Simulation summary

A (010)-oriented surface of MgTeO4 (Cmmm) was studied in band alignment in G0W0 (on r²SCAN's bands), where its G₀W₀ ionization energy (IE) of the lowest-energy facet equals 9.26 eV and its depth of the G0W0 quasiparticle conduction band edge below the vacuum level equals 5.63 eV. Within VASP (PBEsol with hybrid band edges), niobium-doped WSe2 with a dopant concentration of 10^20.65 cm⁻³, annealed at 775 °C after growth at 1100 °C, an anion share of 0.65 and a hydrogen partial pressure of 10^−3 bar is found to have a log10 of the hole concentration in cm⁻³ of 20.65, an acceptor ionization energy EA of 0.139 eV, a solid solubility as log10(atoms/cm³) of 20.86 and a supersaturation Δμ of -0.140 eV. Within r²SCAN+rVV10, CuPbI3 (P63mc) is found to have a formation energy of -0.47 eV per atom. In experiments on SnAu (P63/mmc), the formation enthalpy is -30.5 kJ/mol (at 273 K, by metal solution calorimetry). Within r2SCAN, yuanjiangite (SnAu) is found to have a formation energy of -0.13 eV per atom. Within BEEF-vdW, β-Pd3Mg is found to have a mass density of 8.85 g/cm3 and a DOS at the Fermi level of 0.99 per eV per atom. Within r²SCAN+rVV10, RhTeCl (Pmmn) is found to have a formation energy of -0.65 eV per atom. HgNa3KO3 (P4/nmm) (ion: Na, by: vacancy) was studied in the learned potential PET-MAD (on structures that it relaxed and DFT didn't), where its activation energy for Na vacancy hopping (machine-learned force field) equals 0.23 eV. Within r2SCAN, Ni12DyB6 (R-3m) (remark: 4f moments left out) is found to have a net magnetic moment μ of 0.00 μ_B/atom.